DFT results

NbTaCr2Se8 [Pm] by rev-vdW-DF2 → electronic density of states near the Fermi level (within about 0.4 eV) 0.423 states/eV per atom, spin polarization near E_F 11.17 %, largest on-site spin moment 2.547 μ_B, E_mix (ref. CrTaSe4 and CrNbSe4, both Pmn21) 0.426 meV atom⁻¹
La2YLuO6 [Cm] by GGA-PBE → ΔH_f -3.48 eV atom⁻¹
InZn7S8 [Cm], near pair by GGA-PBEsol (remark: doubtful) → binding energy E_b of the defect pair (negative for attraction) -0.441 eV
ordered HgS0.5Se0.5 [P-4m2], V_Se (q = 0) center, supercell of 32 atoms by HSEsol → calculated width of the largest electronic gap close to E_F 1.084 eV, calculated ε(lowest unoccupied) − ε(highest occupied) 1.084 eV
MnCuO2 [C2/m], Cd_Mn center, site fraction 1/9 by GGA-PBEsol (remark: not the ground state) → electronic density of states near the Fermi level (within about 0.4 eV) 0.290 states/eV per atom, spin polarization near E_F 58.71 %, net spin magnetization integrated over the cell 31 μ_B, largest on-site spin moment 3.232 μ_B
Li2TaSbO6 [R3], neutral Sb vacancy, 40-atom cell, from the pure elements by LDA (remark: doubtful) → formation energy E_f 14.30 eV
L12 InAg3(111) surface, 7.3 Å slab by SevenNet-0 (machine-learned potential) → surface formation energy 0.58 J/m2
α-titanium(10-10) surface [P63/mmc], 20.1 Å slab by GGA-PBEsol → electronic density of states near the Fermi level (within about 0.2 eV) 1.313 states/eV per atom
B1 lead sulphide by LDA (remark: doubtful) → isotropic aggregate V_P 3.765 km/s, polycrystalline transverse sound velocity 2.125 km/s, θ_D from the mean sound velocity 242.5 K [measured: longitudinal speed of sound 3.77 km/s (galena, mean value for mineral), transverse speed of sound 1840 m/s (cubic, 298 K), Debye temperature 225 K (cubic NaCl, calorimetric, three-dimensional Debye fit, 50 K to room temperature)]
w-BN [P63mc], (11-20) surface, 5.1 Å film by GGA-PBE → calculated band-gap energy 3.93 eV [measured: bulk BN (hexagonal, P63/mmc): band gap 6.0 eV (direct)]
Li2Sn5 [P4/mbm], (100) surface, 5.1 Å film by GGA-PBEsol → work function 3.80 eV
MnP-type nickel monosilicide(100) surface, 7.7 Å slab by r2SCAN+rVV10 → electronic density of states near the Fermi level (within about 0.2 eV) 0.514 states/eV per atom
ordered W0.5Mo0.5O2 [P-6m2], O_i (q = 0) center, 24-atom simulation cell, with respect to the elemental phases by r²SCAN (remark: doubtful: it includes the strain energy of another functional's geometry) → formation energy E_f 3.18 eV
ordered GeS0.5Te0.5 [Cm], I_S center, (100) biaxial strain ε = -2% ({0001} in hexagonal indices), 14.3% I substitution by LAK → calculated ε(lowest unoccupied) − ε(highest occupied) 0.000 eV
indium monochloride (InCl), (001)-oriented film, thickness ≈ 9 Å, Au substituted for the outermost In by r²SCAN → conduction band minimum below the vacuum level 3.56 eV
ScInO3(001) surface [C2/m], 13.3 Å slab by PET-OMat-S (machine-learned potential) → surface formation energy 0.71 J/m2
Al2Ru(100) surface [I4/mmm], 12.5 Å slab by GGA-PBE → calculated band-gap energy 0.00 eV [measured: bulk Al2Ru (Fddd): band gap 0.3 eV (polycrystal, 95% dense, Arrhenius fit of resistivity above 500 K)]
ordered GaP0.25As0.75 [P3m1], Al_Ga center (site 3 of 4), site fraction 1/16 by GGA-PBE (remark: doubtful) → substitution energy E_sub -0.31 eV
AlGaInAs3 [Imm2] by PET-OMAD-S+D3(BJ) (machine-learned potential) → θ_D from the mean sound velocity 282.8 K
In4TeSe2S [P3m1] by PBE+D3(BJ) → C13 13.86 GPa, C33 39.39 GPa, C44 8.54 GPa
L11 PtCo(11-20) surface, 6.7 Å slab by LDA → magnetic moment per atom 1.10 μB/atom
ordered Sn0.5Si0.5O2(100) surface [P21], 9.3 Å slab by rSCAN → conduction band minimum below the vacuum level 5.60 eV
Pt2Ti2GeSi [R3m], Ti_Pt (q = 0) center (next to 1 Ge, 3 Si and 4 Ti), 24-atom simulation cell, with respect to the elemental phases by MACE-MPA-0+D3(BJ) (machine-learned potential) → formation energy E_f 3.56 eV
MoW5NbTa [R3m] by r²SCAN → electronic density of states near the Fermi level (within about 0.4 eV) 0.415 states/eV per atom
hexagonal vanadium disilicide(0001) surface, 6.4 Å slab by r²SCAN → work function 4.08 eV [measured: VSi2 (P6222): work function 3.2 eV (298 K)]
PdPtSe2S2 [P21], V_Se (q = 0) center (site 1 of 2), supercell of 24 atoms by HSE06@PBE → calculated width of the largest electronic gap close to E_F 0.399 eV, calculated ε(lowest unoccupied) − ε(highest occupied) 0.399 eV
CsCl-type CoBe, As_Be center, site fraction 1/16 by r²SCAN → substitution energy E_sub -0.37 eV
brucite MgH2O2, atomically thin sheet, 2-layer stack by LDA → energy of cleavage 0.70 J/m2
rutile-type calcium dibromide [P42/mnm], V_Br (q = 0) center, supercell of 24 atoms by HSE06@PBE → calculated width of the largest electronic gap close to E_F 3.691 eV, calculated ε(lowest unoccupied) − ε(highest occupied) 0.959 eV, net spin magnetization integrated over the cell 1 μ_B, largest on-site spin moment 0.034 μ_B
In6Se3Te2S [Cm] by PBE+D3(BJ) (remark: doubtful: the gap is so narrow that the bands may be inverted) → directionally averaged hole effective mass (harmonic mean) 0.106 m_0
Ge4SnSiN8 [Pm] by PET-MAD-S 1.6+D3(BJ) (machine-learned potential) → cell volume per atom 12.5 A^3/atom
α-lithia(110) surface, 8.2 Å slab by GGA-PBE → conduction band minimum below the vacuum level 1.49 eV